DFT results

Crystal & Symmetry & measured & Functional & Volume [Å³/atom] \\
\hline
orthorhombic ordered Mg0.75Zn0.25O & No. 65 & - & r2SCAN & 9 \\
Au & Fm-3m & volume = 16.88 Å³/atom (293 K, diffraction) & PET-OMat-S (machine-learned potential) & 18 \\